Calculated properties

## orpiment (arsenic trisulfide) in P2_1/c, monoclinic, -3.6% uniaxial strain parallel to [001]
revM11 results
calculated Eg: 7.7 eV
experiment: unstrained As2S3 (monoclinic alpha (orpiment), P21/c): band gap = 2.7 eV (optical absorption)

## Ag-Au compound Ag5Au3 in P2/m, monoclinic
AM05 results
calculated Eg: 0.0 eV

## WTiTa2O8 (tungsten titanium tantalum oxide) in Cm, monoclinic, in the unit cell of WTiV2O8
HSE results
calculated Eg: 0.0 eV

## C4H7BrINS2 in Cc
r²SCAN+rVV10 results
calculated Eg: 2.8 eV

## Al2Se3S2 in Cm, +1% uniaxial strain along [010]
MGGAC results
calculated Eg: 2.6 eV

## Ta-Ir compound Ta4Ir3 in P6/mmm, hexagonal, in the unit cell of Ta4Co3
GGA-PBEsol results
calculated Eg: 0.0 eV

## ordered Bi2Te2Se0.5S0.5 in P2/m, monoclinic, -0.75% uniaxial strain parallel to [010]
GW (G₀W₀@r²SCAN) results
calculated Eg: 0.7 eV

## Pt3Se (platinum selenide) in Cmcm, orthorhombic, pressure: 8 GPa
v2-sregTM results
calculated Eg: 0.0 eV

## Ir-Pt-Ni compound Ir3Pt2Ni in C2/m, monoclinic
HSE results
calculated Eg: 0.0 eV

## C17H22O5S in P1, triclinic
HSE06+D3(BJ) results
calculated Eg: 4.5 eV

## carbon dioxide (CO2) in P4_2/mnm, tetragonal, pressure: 0.5 GPa
PBEsol+D3(BJ) results
calculated Eg: 7.5 eV

## Ag-Ni compound Ag8Ni in I4/mmm, tetragonal, +1.5% (001) biaxial strain
HSE12 results
calculated Eg: 0.0 eV